Computed values

YSc3BiTe3 (space group Amm2) by PET-MAD-S 1.6 (machine-learned potential) -> Γ-point frequency of the computational cell's topmost phonon branch 197.8 cm^-1, mixing energy relative to Sc4BiTe3 and Y4BiTe3 in the Cmmm structure 7.401 meV atom⁻¹
TiTaMo2 (space group Cmcm) by HSE12 -> calculated band gap 0.00 eV
Pd8Ag, (100) film, about 8 Å thick ({110} on the underlying cubic axes) by GGA-PBEsol -> DOS near EF (about ±0.2 eV) 1.951 states/eV per atom
zircon-type yttrium vanadate by HSE -> calculated band gap 4.56 eV [measured: band gap 3.8 eV (zircon, single crystal, optical absorption and reflectance)]
BaCaCdPAs (space group Cmc2_1) by r²SCAN -> mean atomic volume 27.7 Å³/atom
RhPt2Al3(1 1 0) (space group P4/mmm), 4.1 Å film by GGA-PBEsol -> DOS near EF (about ±0.2 eV) 0.578 states/eV per atom
WAl2 (space group Fmmm) by r²SCAN -> mean atomic volume 15.2 Å³/atom
ordered GaP0.25As0.75 (space group P3m1), neutral antisite phosphorus on the gallium sublattice (PGa) (site 7 of 8), 48-atom cell, from the pure elements by BEEF-vdW (remark: doubtful: it includes the strain energy of another functional's geometry) -> E_f 2.48 eV
V4Co5RhPt2 (space group Cm) by MACE-MPA-0 (machine-learned potential) -> Voigt–Reuss–Hill shear modulus 95.34 GPa, Young's modulus (Voigt–Reuss–Hill average) 248.2 GPa, Γ-point frequency of the computational cell's topmost phonon branch 257.3 cm^-1, mixing energy relative to V2Rh3Pt and V2Co3Pt in the Cmmm structure 0.556 meV atom⁻¹, Hill-averaged Poisson ratio 0.302, speed of sound (longitudinal, polycrystalline) 5.555 km/s
V2MoIr (space group Fm-3m), vanadium-site tungsten (W_V), 1 in 16 by r2SCAN+SOC -> energy of substitution 1.20 eV
NbWSi2C4(11-20) (space group P3m1), 4.7 Å film by HISS -> calculated band gap 0.00 eV
In5NP4 (space group R3m) by PET-MAD-S 1.6+D3(BJ) (machine-learned potential) -> Voigt–Reuss–Hill shear modulus 33.21 GPa, Young's modulus (Voigt–Reuss–Hill average) 86.83 GPa, elastic constant C11 124.4 GPa, elastic constant C12 52.03 GPa, elastic constant C13 43.48 GPa, elastic constant C33 149.8 GPa
Cu6ZnAl (space group P-6m2), neutral carbon in an interstitial position (C_i), 24-atom cell by r²SCAN -> DOS near EF (about ±0.4 eV) 0.267 states/eV per atom
InNH5OF4 (space group P-1), neutral vacancy on the hydrogen sublattice (VH) (site 2 of 5), 24-atom cell, from the pure elements by HSE (remark: doubtful: it includes the strain energy of another functional's geometry) -> E_f 3.48 eV
Y2Pt6Si (space group R-3m) by PET-MAD-S 1.6 (machine-learned potential) -> mean atomic volume 17.7 Å³/atom
HfAu2Zn(1 1 0) (space group Fm-3m), 6.9 Å film by PET-OMat-S (machine-learned potential) -> specific surface energy 1.20 J/m²
B7P2As3Sb2 (space group R3m), Ni substituting for B (next to 1 As and 3 P), 1 in 28 by r²SCAN (remark: doubtful: the moment doesn't fit the electron count, so bands are partly filled on this k-mesh) -> net spin magnetisation per cell 0.625 μ_B, maximum site-projected spin moment 0.334 μ_B
SrMg2O3(0 1 0) (space group Immm), 8.3 Å film by r²SCAN -> electron affinity (EA) 1.38 eV
Cd2HgSSe2(1 1 0) (space group Cmc2_1), 12.8 Å film by HISS+SOC -> VBM depth below vacuum 6.48 eV
tetragonal triuranium silicide, silicon-site germanium (GeSi), 12.5% Ge by r²SCAN -> DOS near EF (about ±0.4 eV) 1.917 states/eV per atom
TaWCr2 (space group Fm-3m) by HSE03+SOC -> calculated band gap 0.00 eV
Rb2Se2O7 (space group C2/c), oxygen-site nitrogen (NO) (site 1 of 4), 1 in 28 by GGA-PBEsol (remark: doubtful) -> calculated width of the largest electronic gap close to EF 2.552 eV
In2GaAl3Sb6 (space group P1), neutral vacancy on the antimony sublattice (VSb) (site 3 of 3), 36-atom cell by BEEF-vdW -> calculated occupied-unoccupied gap 0.000 eV
Cs2Li3GaO4 (space group Ibam) by GW (G0W0@r2SCAN) -> calculated width of the largest electronic gap close to EF 6.221 eV, calculated occupied-unoccupied gap 6.221 eV